Computed values

According to HSE06+D3(BJ), AgAuS (No. 11) (+2% biaxial strain parallel to (100)) has a computed Eg (direct) of 0.473 eV, a ΔE vs. the undeformed cell of 2.445 meV/atom and a mean in-plane stress (negative in compression) of 0.878 GPa.

According to DD-r²SCANH, gallium oxide (No. 148) has a computed Eg (direct) of 6.168 eV. Experiment gives Ga2O3 (β, C2/m) a smallest direct gap of 4.9 eV (ARPES).

According to DD-r²SCANH, Zn3Ga2Se6 (No. 146) (-1% axial strain in the [0001] direction) has a computed Eg (direct) of 2.618 eV.

At the r2SCAN level, LiInSSe (No. 24) shows a computed Eg (direct) of 2.404 eV.

At the PBEsol level, CsCuC2 (No. 123) shows a computed Eg (direct) of 1.607 eV.

At the HSE06 level, TlNbOBr4 (C2) (at 2 GPa) shows a computed Eg (direct) of 1.915 eV.

At the LDA level, In2Ga3N5 (Imm2) shows a computed Eg (direct) of 0.480 eV. When In2Ga3N5 (alloy, P63mc) is measured, the band gap is 2.05 eV (film, optical transmission).

According to HSEsol, Cd3Zn3S4Se2 (No. 156) has a computed Eg (direct) of 2.091 eV.

According to HSE06, Pt2SSe (P-4m2) (-1% uniaxial strain along [110]) has a computed Eg (direct) of 1.470 eV, a ΔE vs. the undeformed cell of 0.257 meV/atom and a uniaxial stress (tension positive) of -0.400 GPa.

At the WC level, delafossite silver indium oxide (+1.6% equibiaxial strain in (11-20), other strain components zero) (remark: doubtful: the gap is so narrow that the bands may be crossed or inverted) shows a computed Eg (direct) of 0.831 eV. Measurements on unstrained AgInO2 (3-layer polytype, R-3m) find a smallest direct gap of 3.0 eV (powder, diffuse reflectance).

According to HSEsol, ordered K1.5Na0.5O (No. 115) has a computed Eg (direct) of 2.997 eV.

At the evGW0@r²SCAN level, K2YSbTe4 (No. 10) shows a computed Eg (direct) of 2.065 eV.

At the PBEsol level, Zn2PBr (No. 122) (-0.5% axial strain in the [001] direction) shows a computed Eg (direct) of 1.759 eV.

At the HSE06 level, CdZnTe2 (R3m) (+6.75% shear strain between [1-100] and [0001]) shows a computed Eg (direct) of 1.560 eV.

According to PBEsol+D3(BJ), InSbS3 (Cmc21) has a computed Eg (direct) of 1.131 eV.

At the HSE06+D3(BJ) level, C6N6O3 (No. 176) (at a pressure of 4 GPa) shows a computed Eg (direct) of 3.288 eV.

According to HISS, BeCdSeTe (No. 25) (+1.5% equibiaxial strain in (100), other strain components zero) has a computed Eg (direct) of 2.021 eV, a ΔE vs. the undeformed cell of 5.003 meV/atom and a mean in-plane stress (negative in compression) of 2.051 GPa.

According to r²SCAN+D3(BJ), Cs3KRb2Au3Cl3 (Cm) has a computed Eg (direct) of 3.117 eV.

At the DD-PBE0 level, RbN3 (R-3m) (on the lattice of KN3) shows a computed Eg (direct) of 7.906 eV.

At the HSE06 level, BaCu2SiS3Se (No. 1) shows a computed Eg (direct) of 2.478 eV.

At the r²SCANh level, lanthanum scandate (No. 194) shows a computed Eg (direct) of 4.732 eV. Measurements on LaScO3 (Pnma) find a band gap of 6.0 eV (onset of optical conductivity).

According to PBEsol, TiSiC2 (P3m1) has a computed Eg (direct) of 1.027 eV.

At the r²SCAN0+SOC level, MgIn2SeS3 (No. 1) (+2.4% axial strain in the [100] direction) shows a computed Eg (direct) of 3.621 eV.

According to rMGGAC, In2Ga4P3Sb3 (No. 156) has a computed Eg (direct) of 0.633 eV.